| Formula | Symmetry | Case | experimental value | Method | Remark | Result |
|---|---|---|---|---|---|---|
| Ga2AlN3 | C222 | - | - | PET-OMat-S (machine-learned potential) | - | modulus of rigidity (Hill average) 112.1 GPa; Young's modulus E in the Hill approximation 277.3 GPa; VRH Poisson's ratio 0.236; Vickers hardness (empirical model) 16.93 GPa; polycrystalline longitudinal elastic wave velocity v_l 8.002 km/s; polycrystalline transverse sound velocity 4.702 km/s |
| Mn4SSe3 | Amm2, #38 | - | - | r2SCAN | not the ground state | total magnetic moment per atom 2.5 Bohr magnetons per atom |
| α-KrF2 | I4/mmm | at 4 GPa | - | vdW-DF2 | - | volume 16 Å^3/atom |
| Y2Ni2CGe2 | C2/m, #12 | external pressure of 4 GPa | - | PBEsol | - | density of states N(E) averaged over approximately E_F ± 0.2 eV 0.707 states/eV per atom |
| elemental selenium | R-3m, #166 | external pressure of 2 GPa | Se (P21/c) at ambient pressure: volume = 29.81 Å³/atom (299 K, diffraction) | HSE06+D3(BJ) | - | volume 23 Å^3/atom |
| La2Ni3Pd4 | Fmmm | - | - | PBEsol | - | volume 17 Å^3/atom |
| CSe2 | P42/mnm | at 1 GPa | - | LDA | - | theoretical lowest direct bandgap 1.641 eV |
| CsZn4Bi3 | P4/mmm, #123 | - | - | PET-OMat-S (machine-learned potential) | - | lowest Γ-point phonon frequency excluding acoustic modes (imaginary reported as negative) -30.06 1/cm |
| UIrAl | P-62m, #189 | - | - | SevenNet-l3i5 (machine-learned potential) | - | ΔE_f -0.7 eV per atom |
| SrV10O15 | Cmce, #64 | - | volume = 10.29 Å³/atom (diffraction) | PBEsol | - | volume 10 Å^3/atom |
| NbRh2Cu3Al2 | P3m1, #156 | - | - | LDA | - | density of states N(E) averaged over approximately E_F ± 0.2 eV 0.491 states/eV per atom |
| Mg2Al2Se5 | P-3m1 | at 3 GPa | - | SCAN+rVV10 | - | volume 22 Å^3/atom |